Calculated properties

crystal & symmetry & system & functional & remark & result & experiment \\
\hline
CaMg$_2$N$_2$ & P$\bar{3}$m1, #164 & electrons & r2SCAN+SOC & - & thermoelectric power (TEP) at 600 K with doping of 1e+18 per cubic centimetre -508 μV K⁻¹; thermoelectric power (TEP) at 600 K with doping of 1e+19 per cubic centimetre -325 μV K⁻¹; thermoelectric power (TEP) at 600 K with doping of 1e+20 per cubic centimetre -200 μV K⁻¹; thermoelectric power (TEP) at 600 K with doping of 1e+21 per cubic centimetre -89 μV K⁻¹ & - \\
Mg3Ti2O7 & Cmc21 & holes & r2SCAN+SOC & - & thermoelectric power (TEP) at 600 K with doping of 1e+18 per cubic centimetre 733 μV K⁻¹; thermoelectric power (TEP) at 600 K with doping of 1e+19 per cubic centimetre 535 μV K⁻¹; thermoelectric power (TEP) at 600 K with doping of 1e+20 per cubic centimetre 339 μV K⁻¹; thermoelectric power (TEP) at 600 K with doping of 1e+21 per cubic centimetre 156 μV K⁻¹ & - \\
hexagonal H$_3$Ho & - & - & r2SCAN+SOC & The undoped crystal's own electrons and holes change the coefficient by 10 μV/K or more up to 10¹⁹ per cm³ at 300 K, up to 10¹⁹ at 600 K and up to 10²⁰ at 900 K, and the second set's often at heavier doping and lower temperature too. Those values hang on the gap, and on giving electrons and holes the same relaxation time. r2SCAN usually makes a gap too narrow. In the DFT code and without spin-orbit coupling, HSE06 gives these bands a gap of 0.18 eV & intrinsic electrical conductivity divided by the relaxation time at 300 K 1.6 ×10¹⁸ per Ω m s; intrinsic electrical conductivity divided by the relaxation time at 600 K 3.3 ×10¹⁸ per Ω m s; intrinsic electrical conductivity divided by the relaxation time at 900 K 5.2 ×10¹⁸ per Ω m s & - \\
PtGe2Te2S2 & C2/m & at 300 K & r2SCAN+rVV10 & - & median phonon MFP for thermal transport 82 nm; κ-weighted median phonon speed 2.0 km s⁻¹; median τ$_{ph}$ (heat carriers) 39 ps & - \\
Br$_2$PdSe$_6$ & P$\bar{1}$, #2 & - & HSE06+SOC & - & undoped electrical conductivity over relaxation time along the best-conducting direction at 900 K 0.0012 ×10¹⁸ per Ω m s; electrical conductivity divided by relaxation time (undoped, second-best conducting axis, 900 K) 0.00045 ×10¹⁸ per Ω m s; smallest eigenvalue of the σ/τ tensor at zero doping and 900 K 0.00038 ×10¹⁸ per Ω m s & - \\
F$_5$InSr & C2/c, #15 & at 300 K & r²SCAN & - & κ$_{lat}$ 2.3 W/(m·K); κ$_L$ (isotopically pure) 2.3 W/(m·K); phonon thermal conductivity κ$_{ph}$ in grains of size 100 nm 2.0 W/(m·K); lattice thermal diffusivity 0.80 mm²/s; constant-volume heat capacity 2.83 MJ/(m³ K); C$_v$-weighted anharmonic phonon linewidth as % of frequency 4.7 & - \\
AgCu$_2$Se$_4$Ta & P$\bar{4}$2m, #111 & - & r2SCAN+rVV10 and r2SCAN & - & largest squared electromechanical coupling factor for thickness-shear vibration 0.8 %; highest e$_{31}$,f under substrate clamping 0.12 C m⁻²; energy-harvesting figure of merit FOM_max 0.28 GPa & - \\
hexagonal GaS & - & electrons & r2SCAN+SOC & - & maximum PF/τ at 300 K 16 ×10¹⁰ W/(m K² s); maximum PF/τ at 600 K 45 ×10¹⁰ W/(m K² s); maximum PF/τ at 900 K 83 ×10¹⁰ W/(m K² s) & - \\
cubic Laves phase CaPt$_2$ & - & - & PBEsol+SOC & - & plasma frequency 4.2 eV; square root of the mean-square Fermi velocity 0.39 ×10⁶ m/s; DOS at E$_F$ summed over both spin channels 0.80 per eV per atom; λ$_{ep}$ 0.47; electron–phonon transport coupling constant λ$_{tr}$ 0.49; λ$_{tr}$-weighted median phonon energy 10 meV & - \\
AuRhS$_3$Sn & Cmcm, #63 & at 300 K & r²SCAN & metallic, and in good metals electrons carry most of the heat; the lattice part leaves out scattering by electrons, so may be too high & κ$_{lat}$ (a axis) 2.2 W/(m·K); lattice thermal conductivity along [010] 0.53 W/(m·K); c-axis phonon thermal conductivity k$_{ph}$ 1.6 W/(m·K) & - \\
rock-salt PTb & - & electrons & HSE06 & - & maximum PF/τ at 300 K 2.9 ×10¹⁰ W/(m K² s); maximum PF/τ at 600 K 10 ×10¹⁰ W/(m K² s); maximum PF/τ at 900 K 20 ×10¹⁰ W/(m K² s) & - \\
leonardsenite (MgAlF$_5$·2H$_2$O) & - & - & r²SCAN & - & vib. free energy (50 K) 143 meV atom⁻¹; vib. free energy (100 K) 142 meV atom⁻¹; vib. free energy (200 K) 135 meV atom⁻¹; vib. free energy (298 K) 122 meV atom⁻¹; vib. free energy (600 K) 52 meV atom⁻¹; vib. free energy (1000 K) -88 meV atom⁻¹ & - \\
NdPO4 & P21/c & - & r²SCAN & - & one-dimensional r.m.s. amplitude of vibration of neodymium atoms at 298 K 0.067 Å; one-dimensional r.m.s. amplitude of vibration of phosphorus atoms at 298 K 0.063 Å; one-dimensional r.m.s. amplitude of vibration of oxygen atoms at 298 K 0.087 Å & - \\
B$_2$H$_8$Mn & P$\bar{4}$n2, #118 & - & HSE06 & - & ion-clamped dielectric constant 2.97; refractive index n 1.72; birefringence Δn 0.029; sub-gap reflectivity R 0.071; optical polarizability 8.63 Å³ per formula unit & - \\
BaSi$_2$Zn$_2$ & I4/mmm, #139 & - & r²SCAN & - & r.m.s. amplitude of thermal vibration of Ba along the c-axis at T = 298 K 0.100 Å; root-mean-square displacement of barium perpendicular to the c axis at 298 K 0.080 Å; r.m.s. amplitude of thermal vibration of Zn along the c-axis at T = 298 K 0.093 Å; root-mean-square displacement of zinc perpendicular to the c axis at 298 K 0.106 Å; r.m.s. amplitude of thermal vibration of Si along the c-axis at T = 298 K 0.079 Å; root-mean-square displacement of silicon perpendicular to the c axis at 298 K 0.089 Å & - \\
Ca$_3$IrO$_6$ & R$\bar{3}$, #148 & O 1s core level & HSE06 & - & core-electron binding energy (CEBE) measured from the VB top 526.38 eV & - \\
RbLiBr2 & Cmcm & - & r2SCAN+rVV10 & - & enthalpy of formation -1.86 eV/atom & - \\
NaP & P2$_1$2$_1$2$_1$, #19 & - & r²SCAN & signs depend on the cell's orientation & second-order non-linear optical coefficient d14 -16.9 pm/V & - \\
NiRhBO5 & P-1 & - & r2SCAN+U & - & Ni-projected mean phonon frequency 221 cm⁻¹; Rh-projected mean phonon frequency 267 cm⁻¹; B-projected mean phonon frequency 717 cm⁻¹; O-projected mean phonon frequency 504 cm⁻¹ & - \\
BLa$_3$O$_9$W & P6$_3$, #173 & - & r²SCAN & - & specific heat capacity at constant volume c$_V$ (T = 298 K) 0.342 J g⁻¹ K⁻¹ & - \\
BMnO$_3$ & C2/c, #15 & - & r2SCAN+U & - & computed smallest direct gap 0.62 eV & - \\
gadolinite (Be$_2$FeO$_{10}$Si$_2$Y$_2$) & - & - & r2SCAN+U & - & vib. free energy (50 K) 89 meV atom⁻¹; vib. free energy (100 K) 89 meV atom⁻¹; vib. free energy (200 K) 83 meV atom⁻¹; vib. free energy (298 K) 71 meV atom⁻¹; vib. free energy (600 K) 4 meV atom⁻¹; vib. free energy (1000 K) -137 meV atom⁻¹ & - \\
YZnF5 & C2/c & - & r²SCAN & - & one-dimensional r.m.s. amplitude of vibration of yttrium atoms at 0 K 0.037 Å; one-dimensional r.m.s. amplitude of vibration of zinc atoms at 0 K 0.041 Å; one-dimensional r.m.s. amplitude of vibration of fluorine atoms at 0 K 0.070 Å & - \\
Sb16Se21S3 & P-1 & electrons & r2SCAN+SOC & The undoped crystal's own electrons and holes change the coefficient by 10 μV/K or more up to 10¹⁸ per cm³ at 900 K, and the second set's often at heavier doping and lower temperature too. Those values hang on the gap, and on giving electrons and holes the same relaxation time. r2SCAN usually makes a gap too narrow & maximum PF/τ at 300 K 11 ×10¹⁰ W/(m K² s); maximum PF/τ at 600 K 19 ×10¹⁰ W/(m K² s); maximum PF/τ at 900 K 24 ×10¹⁰ W/(m K² s) & - \\
CuKS$_3$U & Cmcm, #63 & - & r²SCAN & - & volume 24.0 Å^3/atom & volume = 23.66 Å³/atom (293 K, diffraction) \\
CuGeLa$_3$S$_7$ & P6$_3$, #173 & - & r²SCAN & without LO-TO splitting & top zone-centre optical mode 418 cm⁻¹ & - \\
Cd$_2$SeTe & I$\bar{4}$2d, #122 & - & r2SCAN and r2SCAN+rVV10 & - & highest polar LO phonon frequency 197 cm⁻¹ & CdSe0.5Te0.5 (alloy, wurtzite, P63mc): zone-centre LO phonon = 194 cm⁻¹ (single crystal, 300 K, CdSe-like mode, average of A1 and E1, far-infrared reflectivity) \\
Ga$_4$Ti$_2$Zr & I4/mmm, #139 & - & r²SCAN & - & a-axis resistivity at 300 K 50 micro-ohm cm; electrical resistivity along the c axis at 300 K 22 micro-ohm cm & - \\
Bi$_2$GeO$_5$ & Cmc2$_1$, #36 & - & r²SCAN & - & ∂P$_a$/∂T at constant strain at 300 K 2.1 MPa/K; b-axis thermal pressure coefficient at 300 K 2.1 MPa/K; thermal pressure slope ∂P$_{th}$/∂T along c at 300 K 1.7 MPa/K & - \\
AuMgO$_2$ & Cmmm, #65 & at 300 K & r²SCAN & - & intragrain lattice thermal conductivity along a for a grain size of 100 nm 9.3 W/(m·K); b-axis lattice thermal conductivity of a single 100 nm grain 5.1 W/(m·K); intragranular κ$_{lat}$ along the c axis (grain size 100 nm) 14 W/(m·K) & - \\
GeIrS & P2$_1$/c, #14 & at 300 K & r²SCAN & - & median phonon MFP for thermal transport 120 nm; κ-weighted median phonon speed 2.8 km s⁻¹; median τ$_{ph}$ (heat carriers) 40 ps & - \\
As$_2$PtSi$_3$ & P1, #1 & at 300 K & r²SCAN & - & κ$_{lat}$ (a axis) 24 W/(m·K); lattice thermal conductivity along [010] 26 W/(m·K); c-axis phonon thermal conductivity k$_{ph}$ 24 W/(m·K) & - \\